DFT results

Formula, Symmetry, System, measured, Method, Result
YTaO4, Cmc21, -1.5% uniaxial strain along [001], unstrained YTaO4 (C2/c): band gap 5.0 eV (transmittance), r²SCAN, calculated smallest direct gap 4.309 eV
C₄H₃N₃, "Pc, #7", +1.5% uniaxial deformation along [001], -, r2SCAN+D3(BJ), calculated smallest direct gap 4.692 eV
Ge₆SSe₃Te₂, "P3m1, #156", "(0001) biaxial strain, ε = +3%", -, r²SCAN, calculated smallest direct gap 0.726 eV
In₂AlN₃ (indium aluminum nitride), "I4/mmm, #139", -, -, HSE06, calculated smallest direct gap 2.723 eV
Pb₂Cd₂SSe₃, "Cm, #8", external pressure of 3 GPa, -, PBEsol, calculated smallest direct gap 0.697 eV
HfRe₂S₃Se₂Te, "Cm, #8", -, -, HSE06, calculated smallest direct gap 1.456 eV
chalcopyrite silver aluminum disulfide, -, +4.5% [110]/[001] shear strain, "unstrained AgAlS2 (chalcopyrite, I-42d): band gap 3.13 eV", vdW-DF2, calculated smallest direct gap 1.706 eV
potassium hexafluorophosphate, "R3̄, #148", +1.8% [0001]/[112̄0] shear strain, -, HSE06, calculated smallest direct gap 9.738 eV; hole mass (harmonic mean over directions) 4.457 m_e; energy relative to the unstrained cell 0.094 meV/atom; shear stress 0.124 GPa
Ca₂Ge₄Se₃S₃, "P2/m, #10", using the Ca₂Sn₄Se₃S₃ cell parameters, -, PBEsol, calculated smallest direct gap 0.721 eV
cyclododecasulfur (sulphur), -, external pressure of 1.5 GPa, -, r2SCAN+D3(BJ), calculated smallest direct gap 2.410 eV
alpha-tin(II) selenide, -, -, smallest direct gap 1.3 eV, LDA (VWN), calculated smallest direct gap 0.859 eV
Mg₂InSbN₄, "Pmn2₁, #31", -, -, DD-RSH-CAM, calculated smallest direct gap 2.560 eV
tricalcium dinitride, "P6₃/mmc, #194", -, "Ca3N2 (α, anti-bixbyite, Ia-3): band gap 1.55 eV", PBEsol, calculated smallest direct gap 1.443 eV
ScInSe₂ (scandium indium selenide), "P3̄m1, #164", using the ScInTe₂ cell parameters, -, HSE06, calculated smallest direct gap 2.027 eV
ZrSiS₄, "I4₁/amd, #141", external pressure of 1 GPa, -, PBEsol0, calculated smallest direct gap 3.382 eV
SiH₃F₂NOS, "P1̄, #2", external pressure of 0.5 GPa, -, HISS+SOC, calculated smallest direct gap 8.140 eV